We ran HSE06 on a (010)-oriented surface of Pt2Ti [Immm, No. 71] (11.3 Å film) and found that its calculated E_g is 0.00 eV. We ran HISS+SOC on the (001) surface of Fr2SnI4 [I4/mmm] (9.6 Å film) and found that its calculated E_g is 1.22 eV. We ran HSE12s on NbVB2 [I41md] and found that its calculated E_g is 0.00 eV. We ran PBEsol on a (110)-oriented slab of YCaS2 (about 11 Å thick ({100} on the underlying cubic axes), with Cd for the outermost Ca) and found that its calculated E_g is 0.00 eV. When BaAgBi [P4/nmm] is calculated with r2SCAN+D3(BJ)-ATM, the calculated E_g is 0.00 eV. When a sheet of WSSe [Pnma] (3 layers) is calculated with LDA, the calculated E_g is 1.16 eV. Experimentally, WSSe (P3m1) has an optical gap of 1.9 eV (film, 1 layer, 0 K, photoluminescence). We ran HSE06 on WSi2O6 [C2/c] and found that its calculated E_g is 1.23 eV. When a (10-11)-oriented surface of Au2Pd [R-3m, No. 166] (3.7 Å film) is calculated with SG4, the calculated E_g is 0.00 eV. We ran HSE06 on the (311) surface of L12 TaCo3 [Pm-3m] (4.3 Å film) and found that its calculated E_g is 0.00 eV. When a (11-20)-oriented surface of Bi2SnHg [R-3m, No. 166] (4.4 Å film) is calculated with rev-vdW-DF2, the calculated E_g is 0.00 eV. When orthorhombic TlO4Cl is calculated with HSEsol+SOC, the calculated E_g is 5.90 eV. When a (100)-oriented slab of Al2Ta2Hf (about 11 Å thick (on the ordered crystal's own axes)) is calculated with r²SCAN, the calculated E_g is 0.00 eV. We ran HSE06 on a (101)-oriented surface of Al3Cu2Ni [P4/mmm, No. 123] (11.2 Å film) and found that its calculated E_g is 0.00 eV. When a 2D sheet of h-ditungsten trinitride (1 layer) is calculated with HSE06+D3(BJ), the calculated E_g is 0.00 eV. When a (110)-oriented surface of NiRh3 [Pmmm, No. 47] (8.6 Å film) is calculated with PBEsol, the calculated E_g is 0.00 eV. When a (110)-oriented surface of NiPdSb [F-43m, No. 216] (8.3 Å film) is calculated with HSE06, the calculated E_g is 0.00 eV. When a (100)-oriented surface of Sn2La2Sr [P4/mbm, No. 127] (4.5 Å film) is calculated with HISS, the calculated E_g is 0.00 eV. When CoV2BaO8 [P-3, No. 147] is calculated with LDA, the calculated E_g is 0.00 eV. When WMoPbK2O8 [R3m, No. 160] is calculated with vdW-DF, the calculated E_g is 3.69 eV. When half-Heusler PbAuHo is calculated with r²SCAN, the calculated E_g is 0.00 eV. We ran HSE12s on wurtzite zinc monosulfide and found that its calculated E_g is 3.63 eV. In experiments on ZnS (P63mc), the band gap is 3.91 eV (2H, 2 K, gap at Gamma). When a (101)-oriented surface of americium(III) oxychloride [P4/nmm, No. 129] (6.8 Å film) is calculated with HSE06 (remark: doubtful), the calculated E_g is 2.56 eV. When a (11-20)-oriented surface of IrCr [P-6m2, No. 187] (12.0 Å film) is calculated with HSE06, the calculated E_g is 0.00 eV. We ran HSE06 on Hg3BeTe4 [Amm2, No. 38] and found that its calculated E_g is 0.63 eV.